First-principles data

compound & symmetry & case & theory & remark & result & measured \\
\hline
L11 CuNi & - & - & SevenNet-0 (machine-learned potential) & - & mean atomic volume 11.2 Å^3/atom & - \\
Zn2PBr & #156 & - & r²SCAN0 & - & calculated largest E_g near the Fermi energy 1.813 eV; calculated gap between the highest occupied and lowest unoccupied levels 1.813 eV & - \\
Si5Ge3 & #8 & - & r²SCAN & - & crystal density 3.401 g/cm3; mean nearest-neighbour distance 2.363 Å; lattice parameter a 14.06 Å; lattice constant b 3.903 Å; cell parameter along the c axis 6.428 Å; β angle of the conventional unit cell 97.08 deg & - \\
AlAgLi2N2 & #31 & - & PBE & - & mean atomic volume 10.7 Å^3/atom & - \\
Zn4Se2TeS & #121 & - & SevenNet-l3i5 (machine-learned potential) & - & transverse sound velocity v_t of the polycrystalline aggregate 2.075 km/s; Debye temperature (elastic) 240.0 K & - \\
Al2Ti & #141 & Hf on the Ti site (Hf_Ti), 1/8 substitution & PBEsol & - & density of states within about 0.4 eV of the Fermi energy 0.441 states/eV per atom & - \\
willemite-II silicon nitride & #220 & neutral Si vacancy (V_Si), 28 atoms per supercell & PBEsol+D3 & - & net μ_spin per cell 4 μ_B; maximum atom-resolved spin moment 0.616 μ_B & - \\
monoclinic copper germanium sulfide (010) & #9 & 11.2 Å thick layer & r²SCAN & - & ionization energy 5.17 eV & - \\
Al2InYSc2N6 & #1 & - & PBEsol & - & hole conductivity effective mass (directional harmonic mean) 2.071 m0 & - \\
Ge3SiO8 & #65 & In on the Ge site (In_Ge) (site 2 of 2), 1/6 substitution & r²SCANh & doubtful & net μ_spin per cell 0.000 μ_B; maximum atom-resolved spin moment 0.000 μ_B & - \\
Cd3Br4Cl2 & P-1 & sheet, 1 layer & HSE06@PBE & - & calculated VBM–CBM gap 4.60 eV & - \\
HgCd2Cl6 & #12 & - & HSE06@PBE & - & calculated VBM–CBM gap 3.82 eV & - \\
InGaAlAs3 & - & (010) film, about 10 Å thick ({100} on the underlying tetragonal axes) & PBE & - & E_vac − E_CBM 4.15 eV & - \\
Pd3Mg2O8 & #186 & Cu on the Pd site (Cu_Pd), 1/6 substitution & r²SCAN & doubtful: it includes the strain energy of another functional's geometry & ΔE_sub 0.65 eV & - \\
SnSi5C6 & #146 & In on the Si site (In_Si) (site 1 of 3), dopant: In, 10% & PBEsol & - & lattice parameter a 5.521 Å; cell parameter along the c axis 15.88 Å; ⟨d_NN⟩ (dopant site, 4-fold coordination) 2.151 Å; atomic volume change ΔΩ/Ω_0 3.970 % & - \\
TiSi2O6 & C2 & - & PBEsol & - & highest zone-center phonon frequency of the computed cell 1093 cm^-1; energy of mixing ΔE_mix (reference states: SiO2 and TiO2, both in space group P3221) 5.730 meV/atom & - \\
Bi4Sb2Te9 & - & sheet & rev-vdW-DF2 & - & E_vac − E_CBM 4.49 eV & - \\
Al5P4As (11-20) & #160 & 3.9 Å thick layer & LDA & - & E_vac − E_CBM 4.02 eV & - \\
24R-silicon carbide & - & - & SCAN & - & calculated largest E_g near the Fermi energy 2.082 eV; calculated gap between the highest occupied and lowest unoccupied levels 2.082 eV & band gap = 2.73 eV (24-layer polytype, the lowest indirect exciton gap, at an unstated temperature) \\
Hf3Si3N8 & #146 & - & HSE06 & - & calculated largest E_g near the Fermi energy 3.908 eV; calculated gap between the highest occupied and lowest unoccupied levels 3.908 eV & - \\
AlGaN2 & #31 & Sn on the Ga site (Sn_Ga), 1/8 substitution & PBEsol & - & ΔE_sub 3.27 eV & - \\
LaYO3 & C2/m & (010) surface, 5.7 Å film & HSE06@PBE & - & ionization energy 4.99 eV & - \\
Pd6GeSi2 & #157 & neutral Pd vacancy (V_Pd) (4-fold site), 27 atoms per supercell & LAK & - & density of states within about 0.4 eV of the Fermi energy 0.231 states/eV per atom & - \\
ScInN2 & Pmm2 & neutral In vacancy (site 3 of 3), 24-atom cell, from the pure elements & WC & doubtful: it includes the strain energy of another functional's geometry & E_f 4.66 eV & - \\